DFT results

We ran r²SCAN+rVV10 on Au2PdTe6 [P-31m] and found that its volume is 25.4 Å³ per atom. We ran r²SCANh on NdTiTaO6 [Pna21] and found that its volume is 12.2 Å³ per atom. When CuReHf2 [Fm-3m] is calculated with DFT (r2SCAN), the volume is 17.1 Å³ per atom. When Al3CuK2Te6 [C2/c] is calculated with DFT (r2SCAN), the volume is 33.1 Å³ per atom. When LiCuTiO3 [R3c] is calculated with hybrid DFT (HSE06), the volume is 9.5 Å³ per atom. When InMg2Ac [Fm-3m] is calculated with DFT (PBEsol), the volume is 26.6 Å³ per atom. We ran r²SCAN+U on HoRhO3 [P21/m] and found that its volume is 12.3 Å³ per atom. We ran r²SCAN+U on V3Mg8YbO12 [P-3m1] and found that its volume is 9.8 Å³ per atom. We ran DFT (r2SCAN) on Co4MgY [F-43m] and found that its volume is 14.4 Å³ per atom. When WLaB4 [Pbam] is calculated with DFT (r2SCAN), the volume is 11.6 Å³ per atom. We ran r²SCANh on Sn5InIr4TiSc4Li5 [I-4] and found that its volume is 17.0 Å³ per atom. When CdSb2 [Pna21] is calculated with r²SCAN+rVV10, the volume is 35.3 Å³ per atom. When ZrBaO3 [R-3] (nonmagnetic calculation) is calculated with r²SCAN+rVV10, the volume is 16.2 Å³ per atom. Experimentally, ZrBaO3 (Pm-3m) has a volume of 14.73 Å³/atom (diffraction). When ordered Zr0.5Ti0.5N [I41/amd] is calculated with DFT (r2SCAN), the volume is 10.9 Å³ per atom. When Ni4PrB [P6/mmm] is calculated with DFT (r2SCAN), the volume is 12.8 Å³ per atom. When V2Si2O7 [P-31m] is calculated with r²SCAN+U, the volume is 12.3 Å³ per atom. We ran hybrid DFT (HSE06) on ZnCdMg30O32 [P4/mmm] and found that its volume is 9.4 Å³ per atom. We ran DFT (r2SCAN) on Sc2Te [Pnma] and found that its volume is 23.7 Å³ per atom. We ran rev-vdW-DF2 on WSrON2 [P31] and found that its volume is 12.9 Å³ per atom. We ran r²SCAN+rVV10 on Sc4As3Se [Pm-3m] and found that its volume is 20.2 Å³ per atom. We ran DFT (r2SCAN) on Ba3Nb3O12B2 [P-62m] and found that its volume is 13.9 Å³ per atom. When TiPt2O6 [Pnnm] is calculated with r²SCAN+U, the volume is 10.7 Å³ per atom. We ran DFT (r2SCAN) on LaAuSn [F-43m] and found that its volume is 28.2 Å³ per atom. We ran DFT (r2SCAN) on NdYO4 [Cm] and found that its volume is 13.7 Å³ per atom.